CdGeAs2 (Amm2)
functional: PET-OMAD-S (machine-learned potential)
bulk modulus B: 54 GPa
experiment: CdGeAs2 (I-42d): bulk modulus = 69.9 GPa (from the measured elastic constants of Hailing et al. 1982)

α-TiAu
functional: AM05
DOS near E<sub>F</sub> (about ±0.2 eV): 0.534 states/eV per atom
Fermi velocity averaged over the Fermi surface: 4.180 10⁵ m/s

Mn<sub>5</sub>Ru (Amm2, No. 38)
functional: r²SCAN
crystallographic density D<sub>x</sub>: 9.447 g/cm^3
avg. NN distance r<sub>NN</sub>: 2.441 Å
length of lattice vector a: 4.014 Å
b: 2.536 Å
lattice constant c: 12.98 Å
average nearest-neighbor distance at the 12-coordinate Ru site: 2.528 Å

AgIrPt4Al8 (P2/m)
functional: PBEsol
volume per atom: 15.4 A^3/atom

tetragonal SiS<sub>2</sub>, at 1.5 GPa
functional: r²SCAN
volume per atom: 21.3 A^3/atom
experiment: SiS2 (I-42d) at ambient pressure: volume = 21.34 Å³/atom (diffraction)

Na<sub>2</sub>TiN<sub>2</sub> (P-3m1, No. 164)
functional: r2SCAN+SOC
heat of formation: -0.74 eV per atom

hexagonal Co<sub>3</sub>N, spins ferromagnetic
functional: r²SCAN
net spin moment: 0.93 μB/atom

Sr<sub>4</sub>Al<sub>5</sub>Cd (Amm2, No. 38)
functional: SevenNet-0 (machine-learned potential)
remark: doubtful: it relaxed to a cell whose proportions differ from the given one's by over 8%
volume per atom: 31.2 A^3/atom

Zn5S3Se2 (R3m), -0.75% uniaxial strain along [0001]
functional: r²SCAN
computed minimum direct band gap: 2.072 eV

CH4N2S (P21/c), at 2 GPa
functional: HSE06+D3
maximum distance from S to its first-shell neighbors: 1.617 Å
volume change: -10.83 %

HfSn<sub>2</sub>PtS<sub>8</sub> (P3m1, No. 156), +2.4% biaxial strain in the (0001) plane
functional: TM
strong-absorption onset (α = 10 μm⁻¹): 1.866 eV
reflectance R at λ = 589 nm: 35.84 %
RI at 589 nm: 3.747
optical constant k at λ = 589 nm: 0.909
RI at 193 nm: 2.407
optical constant k at λ = 193 nm: 1.883

Nb<sub>5</sub>Ta (P-62m, No. 189)
functional: r²SCAN
heat of formation: 0.31 eV per atom

Ti<sub>2</sub>Ni<sub>5</sub> (R-3m, No. 166)
functional: PBEsol
net spin moment: 0.29 μB/atom

Ta2MoTe6 (P-6m2)
functional: r2SCAN+rVV10
crystallographic density D<sub>x</sub>: 8.126 g/cm^3
avg. NN distance r<sub>NN</sub>: 2.774 Å
length of lattice vector a: 3.644 Å
lattice constant c: 21.74 Å
average nearest-neighbor distance at the 6-coordinate Ta site: 2.790 Å

Co (Fm-3m), -1% uniaxial strain along [001]
functional: LDA
volume per atom: 10.0 A^3/atom
experiment: unstrained Co (Fm-3m): volume = 11.17 Å³/atom (diffraction)

V<sub>5</sub>Se<sub>4</sub> (I4/m, No. 87), +1.5% biaxial strain in the (001) plane
functional: MVS
remark: doubtful: the average over energy may be far from the value at the Fermi level itself, and can even change the other way
DOS near E<sub>F</sub> (about ±0.2 eV): 0.721 states/eV per atom

Co2InAg3Cu4 (Amm2)
functional: r2SCAN+rVV10
remark: doubtful: it includes the strain energy of another functional's geometry
heat of formation: 0.13 eV per atom

Ti<sub>2</sub>GeN (P6<sub>3</sub>/mmc, No. 194), +4.5% shear strain between [0001] and [1-100]
functional: OFR2
DOS near E<sub>F</sub> (about ±0.2 eV): 0.524 states/eV per atom
E<sub>strained</sub> − E<sub>unstrained</sub>: 10.13 meV atom⁻¹
shear stress component: 5.723 GPa

MgCu<sub>2</sub>TiS<sub>4</sub> (I-4, No. 82)
functional: LDA
remark: doubtful
direction-averaged hole mass m<sub>h</sub> (harmonic mean): 1.086 m₀

CsTlRuF6 (F-43m)
functional: r²SCAN
net spin moment: 0.22 μB/atom

TaNb<sub>5</sub>Co<sub>4</sub>Ni<sub>2</sub> (Imm2, No. 44)
functional: PBEsol
volume per atom: 13.8 A^3/atom

Ba<sub>2</sub>Co<sub>3</sub>O<sub>5</sub> (Immm, No. 71)
functional: AM05
remark: doubtful: it includes the strain energy of another functional's geometry
heat of formation: -1.49 eV per atom

Sr3SiO (Pnma)
functional: r²SCAN
computed E<sub>gap</sub>: 0.59 eV
experiment: band gap = 0.84 eV (powder, diffuse reflectance)

Li<sub>2</sub>SiSO<sub>6</sub> (R3, No. 146)
functional: AFQMC
cohesive energy of the solid: 4.750 eV per atom

LuInO3 (R3c), on the lattice of LuBiO3
functional: optB88-vdW
remark: doubtful
direction-averaged hole mass m<sub>h</sub> (harmonic mean): 0.672 m₀

cubic CaSiO3 perovskite (Pm-3m)
functional: PBEsol+D3
direction-averaged hole mass m<sub>h</sub> (harmonic mean): 0.849 m₀

TaMo<sub>2</sub>C<sub>2</sub> (R-3m, No. 166)
functional: r2SCAN+rVV10
heat of formation: -0.34 eV per atom

FeIr<sub>3</sub> (Pm-3m, No. 221), on the lattice of UIr3
functional: r²SCAN
DOS near E<sub>F</sub> (about ±0.2 eV): 1.024 states/eV per atom
Fermi velocity averaged over the Fermi surface: 3.558 10⁵ m/s
spin polarization ratio near the Fermi energy: 0.75 %
G<sub>H</sub>: 81.11 GPa
Young's modulus (Voigt–Reuss–Hill average): 198.3 GPa
C<sub>11</sub>: 195.8 GPa

brownmillerite Sr<sub>2</sub>In<sub>2</sub>O<sub>5</sub> (Ima2, No. 46), -1.5% uniaxial strain along [010], other dimensions held
functional: PBEsol
remark: doubtful
direction-averaged hole mass m<sub>h</sub> (harmonic mean): 0.717 m₀

Sc<sub>3</sub>Cu<sub>2</sub>Li (P4/mmm, No. 123)
functional: HSE06
bulk modulus B: 53 GPa

Rb<sub>2</sub>TlAs (Amm2, No. 38)
functional: RPA@r2SCAN
heat of formation: -0.36 eV per atom

MnPd<sub>7</sub> (Cmmm, No. 65)
functional: optPBE-vdW
computed E<sub>gap</sub>: 0.00 eV